First-principles data

HSE06 predicts that Sc2HfN (space group Immm, orthorhombic) has a cell volume per atom of 18.2 Å³ per atom.
vdW-DF2 predicts that KSrBi (space group F-43m, cubic) has a calculated electronic band gap of 0.63 eV.
HSE06 gives ZnCu2SiS4 (space group Pmn21, orthorhombic) a calculated min. direct gap of 2.654 eV. In experiments on it, the smallest direct gap is 3.48 eV (wurtz-stannite, single crystal, E parallel to c, extrapolated to 0 K, piezoreflectance).
rVV10 gives hexagonal Sb2Te (space group P-3m1, trigonal) (remark: without LO-TO splitting) a highest-frequency Γ mode without LO–TO splitting of 162 cm⁻¹. Experiment gives Sb2Te (P-3m1) a highest zone-centre phonon of 162 cm⁻¹ (film, Raman at room temperature).
SevenNet-l3i5 (machine-learned potential) predicts that Cu2Co2PtNi (space group P4/mmm) (-1% biaxial strain in the (001) plane) has an E_strain of 1.126 meV/atom and a direction-averaged in-plane stress σip (positive for tension) of -1.490 GPa.
PBEsol predicts that GaAl2B2As5 (space group R3m, rhombohedral) (remark: without LO-TO splitting) has a highest-frequency Γ mode without LO–TO splitting of 652 cm⁻¹.
HLE17 gives ZnAl2SiO6 (space group R3, rhombohedral) a calculated electronic band gap of 5.59 eV.
HSE06 predicts that LiIrTe2 (space group R-3m, rhombohedral) has an electron effective mass m* of 0.44 m_e.